First-principles data

compound	space group	case	functional	remark	computed smallest direct gap [eV]	measured
rock-salt RbH	-	+0.75% biaxial strain in the (001) plane	HSE06@PBE	-	3.825	unstrained RbH (Fm-3m): optical gap = 4.91 eV (at an unstated temperature, by optical transmission)
WMoS3Se	P3m1	-2.25% biaxial strain in the (0001) plane, other dimensions held	GW (G₀W₀@PBE)	doubtful	1.878	-